Simulation summary

Within PET-OMat-S (machine-learned potential), Al₃AsSb₂ (P3m1) is found to have an isotropic shear modulus μ (Hill approximation) of 30.16 GPa, a VRH-averaged elastic modulus E of 76.09 GPa, a c11 of 95.95 GPa, a c12 of 36.51 GPa, a c13 of 25.03 GPa and a c33 of 113.6 GPa. Within MACE-MPA-0 (machine-learned potential), K₂TaSbO₆ (Fm3̄m) is found to have an isotropic shear modulus μ (Hill approximation) of 111.0 GPa, a VRH-averaged elastic modulus E of 267.5 GPa, a c11 of 328.8 GPa, a c12 of 62.55 GPa, a c44 of 98.23 GPa and a ν_VRH of 0.205. NaScF₄ (R3̄m) was studied in GGA-PBE, where its isotropic shear modulus μ (Hill approximation) equals 29.03 GPa, its VRH-averaged elastic modulus E equals 75.10 GPa, its c11 equals 115.4 GPa, its c12 equals 60.05 GPa and its c13 equals 33.06 GPa. Within EAM (force field), FeCo₂Ni (P6̄m2) is found to have an isotropic shear modulus μ (Hill approximation) of 56.66 GPa, a VRH-averaged elastic modulus E of 152.6 GPa, a c11 of 247.3 GPa, a c12 of 157.6 GPa, a c13 of 94.07 GPa and a c33 of 306.3 GPa. Experimentally, InAs (F-43m) has a shear modulus of 28 GPa, a Young's modulus of 74 GPa and a Poisson's ratio of 0.3. Within PET-OMAD-S (machine-learned potential), InAs (Pa3̄) is found to have an isotropic shear modulus μ (Hill approximation) of 25.36 GPa, a VRH-averaged elastic modulus E of 65.54 GPa, a c11 of 85.71 GPa, a c12 of 35.95 GPa, a c44 of 25.68 GPa and a ν_VRH of 0.292. Experimentally, Si3N4 (P63/m) has a shear modulus of 123 GPa (β), a Young's modulus of 320 GPa (ceramic, 298 K, hot-pressed, density 3.12 g/cm3), a C11 of 433 GPa (β, single crystal), a C12 of 195 GPa (β, single crystal) and a C13 of 120 GPa (β, whiskers). beta-Si₃N₄ (starting from the P63/m structure) was studied in GGA-PBE, where its isotropic shear modulus μ (Hill approximation) equals 120.5 GPa, its VRH-averaged elastic modulus E equals 308.4 GPa, its c11 equals 401.6 GPa, its c12 equals 180.2 GPa and its c13 equals 102.4 GPa. Within MACE-MPA-0 (machine-learned potential), CdZn3Sn2O8 (Imm2) is found to have an isotropic shear modulus μ (Hill approximation) of 46.87 GPa and a VRH-averaged elastic modulus E of 126.0 GPa. Sc2InGaO6 (P-6m2) was studied in SevenNet-0+D3(BJ) (machine-learned potential), where its isotropic shear modulus μ (Hill approximation) equals 61.11 GPa, its VRH-averaged elastic modulus E equals 163.4 GPa, its c11 equals 259.2 GPa, its c12 equals 158.1 GPa, its c13 equals 116.8 GPa and its c33 equals 220.7 GPa. TiVGe₂ (Pmm2) was studied in SevenNet-0 (machine-learned potential) (remark: doubtful: it relaxed to a cell whose proportions differ from the given one's by over 8%), where its isotropic shear modulus μ (Hill approximation) equals 29.13 GPa, its VRH-averaged elastic modulus E equals 80.70 GPa, its ν_VRH equals 0.385, its longitudinal wave speed c_L in a polycrystal equals 4.938 km/s, its S-wave velocity of the polycrystalline material equals 2.133 km/s and its θ_D from elastic constants equals 285.8 K. Within PET-OMat-S+D3(BJ) (machine-learned potential), Ga₂TeSe (P6̄m2) is found to have an isotropic shear modulus μ (Hill approximation) of 16.83 GPa, a VRH-averaged elastic modulus E of 42.25 GPa, a c11 of 77.53 GPa, a c12 of 22.41 GPa, a c13 of 10.99 GPa and a c33 of 36.67 GPa. Within SevenNet-l3i5 (machine-learned potential), ScAl₃O₆ (Cm) is found to have an isotropic shear modulus μ (Hill approximation) of 81.01 GPa, a VRH-averaged elastic modulus E of 209.1 GPa, a ν_VRH of 0.290, a longitudinal wave speed c_L in a polycrystal of 8.871 km/s, a S-wave velocity of the polycrystalline material of 4.822 km/s and a θ_D from elastic constants of 729.6 K. InGaAlP3 (C2221) was studied in GFN1-xTB (tight binding), where its isotropic shear modulus μ (Hill approximation) equals 33.89 GPa, its VRH-averaged elastic modulus E equals 87.89 GPa, its maximum phonon frequency at Γ (simulation cell) equals 384.1 1/cm and its relative energy vs. Imm2 ordering equals -6.251 meV/atom. Fe3Co2Ni7 (Pmmm) was studied in MACE-MPA-0 (machine-learned potential), where its isotropic shear modulus μ (Hill approximation) equals 99.91 GPa and its VRH-averaged elastic modulus E equals 257.2 GPa. Within MACE-MPA-0 (machine-learned potential), RbOs₂Se₆ (Fd3̄m) is found to have an isotropic shear modulus μ (Hill approximation) of 15.55 GPa, a VRH-averaged elastic modulus E of 41.02 GPa, a c11 of 58.87 GPa, a c12 of 27.25 GPa, a c44 of 15.37 GPa and a ν_VRH of 0.319. Within GGA-PBE, BAlNP (Pmc21) is found to have an isotropic shear modulus μ (Hill approximation) of 90.23 GPa, a VRH-averaged elastic modulus E of 227.5 GPa, a ν_VRH of 0.261, a longitudinal wave speed c_L in a polycrystal of 9.757 km/s and a S-wave velocity of the polycrystalline material of 5.553 km/s. Within rigid-ion Morse (force field), BaCaSn₂O₆ (P4/mmm) is found to have an isotropic shear modulus μ (Hill approximation) of 89.58 GPa, a VRH-averaged elastic modulus E of 225.5 GPa, a c11 of 283.0 GPa, a c12 of 96.56 GPa, a c13 of 89.29 GPa and a c33 of 286.4 GPa. Hg2ZnS3 (P3m1) was studied in Stillinger-Weber (force field), where its isotropic shear modulus μ (Hill approximation) equals 27.35 GPa, its VRH-averaged elastic modulus E equals 73.80 GPa, its c11 equals 123.0 GPa, its c12 equals 62.02 GPa, its c13 equals 59.90 GPa and its c33 equals 125.8 GPa. Within LDA, Pb₂Sn₂S₃Se (R3m) is found to have an isotropic shear modulus μ (Hill approximation) of 35.99 GPa, a VRH-averaged elastic modulus E of 90.44 GPa, a c11 of 109.2 GPa, a c12 of 31.16 GPa, a c13 of 46.97 GPa and a c33 of 88.42 GPa. Within SevenNet-l3i5 (machine-learned potential), ZrFeP (P6̄2m) is found to have an isotropic shear modulus μ (Hill approximation) of 66.11 GPa, a VRH-averaged elastic modulus E of 180.4 GPa, a c11 of 273.8 GPa, a c12 of 170.5 GPa, a c13 of 203.4 GPa and a c33 of 310.6 GPa. In the lab, unstrained CaTiO3 (perovskite, Pnma) shows a shear modulus of 104 GPa. CaTiO₃ (Pm3̄m) (keeping the PbTiO₃ lattice) was studied in MACE-MPA-0 (machine-learned potential), where its isotropic shear modulus μ (Hill approximation) equals 83.99 GPa, its VRH-averaged elastic modulus E equals 209.0 GPa, its c11 equals 244.3 GPa, its c12 equals 82.01 GPa and its c44 equals 85.94 GPa. TaSiC₂ (P3m1) was studied in PET-MAD-S 1.6 (machine-learned potential), where its isotropic shear modulus μ (Hill approximation) equals 115.5 GPa, its VRH-averaged elastic modulus E equals 293.4 GPa, its c11 equals 382.9 GPa, its c12 equals 103.5 GPa, its c13 equals 126.6 GPa and its c33 equals 442.2 GPa. Pd₃Ga₂Sn₂ (Cm) was studied in SevenNet-l3i5 (machine-learned potential), where its isotropic shear modulus μ (Hill approximation) equals 15.67 GPa, its VRH-averaged elastic modulus E equals 44.29 GPa, its ν_VRH equals 0.413, its longitudinal wave speed c_L in a polycrystal equals 3.533 km/s, its S-wave velocity of the polycrystalline material equals 1.357 km/s and its θ_D from elastic constants equals 170.5 K. As measured, Te (P3121) has a shear modulus of 16.7 GPa (A8), a Young's modulus of 41 GPa, a C11 of 32.8 GPa (trigonal, adiabatic), a C12 of 9.1 GPa (single crystal), a C13 of 26 GPa and a C33 of 71.7 GPa (single crystal). trigonal Te was studied in PBE+SOC, where its isotropic shear modulus μ (Hill approximation) equals 13.85 GPa, its VRH-averaged elastic modulus E equals 33.72 GPa, its c11 equals 27.37 GPa, its c12 equals 6.65 GPa, its c13 equals 18.99 GPa and its c33 equals 61.23 GPa. Within PET-MAD-S 1.6 (machine-learned potential), Ta₃Nb₃AsP₅ (Cm) is found to have an isotropic shear modulus μ (Hill approximation) of 99.34 GPa and a VRH-averaged elastic modulus E of 249.2 GPa. Within rigid-ion Morse (force field), Zn₂SnGeO₆ (R3) is found to have an isotropic shear modulus μ (Hill approximation) of 108.8 GPa, a VRH-averaged elastic modulus E of 278.4 GPa, a c11 of 362.1 GPa, a c12 of 133.1 GPa, a c13 of 133.6 GPa and a c33 of 363.9 GPa. Within GFN1-xTB (tight binding), SnGe₇Si₄ (Cm) is found to have an isotropic shear modulus μ (Hill approximation) of 33.73 GPa and a VRH-averaged elastic modulus E of 87.58 GPa. wurtzite HgS (P6₃mc) (wurtzite input cell) was studied in GGA-PBEsol, where its isotropic shear modulus μ (Hill approximation) equals 15.68 GPa, its VRH-averaged elastic modulus E equals 43.24 GPa, its c11 equals 82.43 GPa, its c12 equals 52.68 GPa, its c13 equals 43.58 GPa and its c33 equals 92.39 GPa. Mn₂Pd₃Ag₃ (I4mm) was studied in SevenNet-l3i5 (machine-learned potential), where its isotropic shear modulus μ (Hill approximation) equals 34.96 GPa, its VRH-averaged elastic modulus E equals 94.69 GPa, its c11 equals 134.8 GPa, its c12 equals 99.06 GPa, its c13 equals 91.89 GPa and its c33 equals 140.0 GPa. Within GGA-PBEsol, BaS₂ (C2/c) is found to have an isotropic shear modulus μ (Hill approximation) of 13.59 GPa, a VRH-averaged elastic modulus E of 36.65 GPa, a ν_VRH of 0.348, a longitudinal wave speed c_L in a polycrystal of 3.845 km/s, a S-wave velocity of the polycrystalline material of 1.855 km/s and a θ_D from elastic constants of 203.9 K. YAl₄N₅ (I4/m) was studied in PET-OMAD-S+D3(BJ) (machine-learned potential), where its isotropic shear modulus μ (Hill approximation) equals 154.8 GPa, its VRH-averaged elastic modulus E equals 379.3 GPa, its c11 equals 483.7 GPa, its c12 equals 139.9 GPa, its c13 equals 121.6 GPa and its c33 equals 357.4 GPa. Within PET-OMat-S (machine-learned potential), RuCo₃Si₈ (C2/m) is found to have an isotropic shear modulus μ (Hill approximation) of 48.70 GPa and a VRH-averaged elastic modulus E of 132.4 GPa. Sc₂BAlN₄ (P4/mmm) was studied in GGA-PBEsol, where its isotropic shear modulus μ (Hill approximation) equals 150.0 GPa, its VRH-averaged elastic modulus E equals 362.1 GPa, its c11 equals 427.6 GPa, its c12 equals 23.91 GPa, its c13 equals 146.7 GPa and its c33 equals 372.1 GPa.